Q: What does OFR2 give for HfZrSn2As2 [I-4m2, #119] (remark: doubtful: it includes the strain energy of another functional's geometry)?
A: The ΔE vs. P4mm order is -1.185 meV atom⁻¹.

Q: What does LDA give for YIrFeB2 [I-4m2]?
A: The enthalpy of formation is -0.63 eV atom⁻¹.

Q: What does r2SCAN+D4 give for N (nitrogen) [C2221, #20] (external pressure of 0.5 GPa)?
A: The calculated energy band gap is 7.71 eV.
As measured, N2 (Pa-3) has an optical gap of 8.5 eV (film, 6 K, VUV absorption).

Q: What does AM05 give for W2Ta3C5 [R-3m, #166]?
A: The mean density of states in a window of roughly ±0.2 eV centred on EF is 0.388 states/eV per atom.